{"formula": "FeNaO3", "sg": "R-3", "xc": "LDA+U", "max. atomic spin moment ms [Bohr magnetons]": 2.804}
{"formula": "Ba2LaO6Ru", "sg": "R-3", "case": "+1.5% (0001) biaxial strain", "xc": "DFT-LDA", "remark": "not the ground state", "max. atomic spin moment ms [Bohr magnetons]": 1.840, "lab value": "unstrained Ba2LaO6Ru (P-1): ordered moment = 1.96 μB (powder, for Ru, neutron diffraction)"}